Computed values

Q: What does revPBE give for monoclinic HfTi3Si4 (No. 6) (uniaxially strained by +3% along [010])?
A: The electronic density of states near the Fermi level (within about 0.2 eV) is 0.309 states/eV per atom, the energy relative to the unstrained structure is 7.991 meV/atom and the uniaxial stress (tension positive) is 5.376 GPa.

Q: What does GGA-PBE give for tetragonal K2TaNbO6 (No. 123) (uniaxially strained by +1.2% along [001]) (remark: without LO-TO splitting)?
A: The top zone-centre optical mode is 741 cm⁻¹.

Task: estimate the EAM (force field) result for trigonal Ni2Co5Pt3 (No. 156).
Answer: lowest optical phonon frequency at Γ (imaginary shown as negative) 33.66 cm⁻¹

Q: What does vdW-DF-C09 give for rhombohedral LaScB2O6 (No. 148) (uniaxially strained by -1.5% along [11-20])?
A: The mean atomic volume is 11.6 Å³ per atom.

Task: estimate the PET-OMat-S (machine-learned potential) result for hexagonal Ge3Si3N8 (No. 174) (uniaxially strained by +2% along [0001]).
Answer: mean atomic volume 11.8 Å³ per atom

Q: What does GGA-PBE give for RbScTa2O6 (I-42m) (remark: doubtful: it includes the strain energy of another functional's geometry)?
A: The formation energy per atom is -2.49 eV per atom.

Q: What does PBE+D3(BJ) give for tetragonal silicon disulfide (SiS2) (No. 137) (at the lattice parameters of GeS2)?
A: The nearest-neighbor distance averaged over all atoms is 2.185 angstrom and the average nearest-neighbor distance at the 4-coordinate Si site is 2.185 angstrom.

Q: What does GFN1-xTB (tight binding) give for In5Ga2PAs6 (R3m) (+0.75% biaxial strain in the (0001) plane)?
A: The mean atomic volume is 26.3 Å³ per atom.

Q: What does GGA-PBEsol give for tetragonal HfVN2 (No. 123) (FM)?
A: The formation energy per atom is -1.51 eV per atom.

Q: What does r²SCAN+D3(BJ) give for monoclinic MoPtS3Se (No. 6)?
A: The theoretical energy gap is 0.00 eV.

Task: estimate the GGA-PBEsol result for orthorhombic CuAl7 (No. 65) (remark: doubtful: the k-mesh, or the interpolation on it, may be too coarse).
Answer: electronic density of states near the Fermi level (within about 0.2 eV) 0.362 states/eV per atom

Q: What does GGA-PBEsol give for rhombohedral BaSrF2Cl2 (No. 166)?
A: The mean atomic volume is 25.1 Å³ per atom.

Task: estimate the GW (G0W0@PBEsol) result for tetragonal KLiSnN2 (No. 115) (under biaxial strain of +1% in the (100) plane, other dimensions fixed).
Answer: theoretical energy gap 1.18 eV

Task: estimate the HSE result for Pb2ZrTiO6 (I4mm).
Answer: theoretical lowest direct band-gap energy E_dir 3.806 eV

Q: What does GGA-PBE give for cubic MnCo2Ge (No. 225)?
A: The net magnetization is 1.25 Bohr magnetons per atom.
Experiment gives it a saturation moment per atom of 1.23 μB (Heusler).

Q: What does PBE+D3(BJ) give for gamma-germanium nitride (+0.75% biaxial strain parallel to (001))?
A: The energy relative to the unstrained structure is 1.327 meV/atom and the mean in-plane normal stress in the tension-positive convention is 2.840 GPa.

Task: estimate the r²SCAN+rVV10 result for WS3 (P6/mmm) (remark: doubtful: it includes the strain energy of another functional's geometry).
Answer: formation energy per atom -0.09 eV per atom

Q: What does LDA give for hexagonal hafnium nitride (HfN) (No. 187) (at 5 gigapascals) (remark: doubtful: it includes the strain energy of another functional's geometry)?
A: The enthalpy relative to the P63/mmc phase is 378.9 meV/atom.

Q: What does PBE+D4 give for GaP (R-3m)?
A: The mean atomic volume is 20.3 Å³ per atom.
Measurements on GaP (F-43m) find a volume of 20.24 Å³/atom (diffraction).

Task: estimate the AM05 result for trigonal ScAl5N6 (No. 156) (at the lattice parameters of GaAl5N6).
Answer: theoretical energy gap 2.98 eV

Task: estimate the GGA-PBE result for cubic double perovskite Ba2BiTaO6 (uniaxially strained by +2% along [001]).
Answer: calculated density 7.640 g/cc, nearest-neighbor distance averaged over all atoms 2.249 angstrom, shortest center-to-vertex distance in the O coordination polyhedron 1.997 angstrom, maximum first-shell bond length around oxygen 2.028 angstrom and mean transverse strain ε_trans -0.406 %

Q: What does MACE-MPA-0 (machine-learned potential) give for orthorhombic NiFe (No. 47)?
A: The E − E(Pmmn ordering) is -48.21 meV/atom.

Q: What does mBJ give for rhombohedral MgZnGe2O6 (No. 146) (uniaxially strained by -2.4% along [11-20])?
A: The theoretical lowest direct band-gap energy E_dir is 5.005 eV.

Task: estimate the GGA-PBEsol result for tetragonal NaAuRe2O8 (No. 82).
Answer: calculated density 7.281 g/cc, nearest-neighbor distance averaged over all atoms 1.860 angstrom, lattice parameter along the a axis 5.398 angstrom, lattice constant c 11.28 angstrom and average nearest-neighbor distance at the 4-coordinate Na site 2.452 angstrom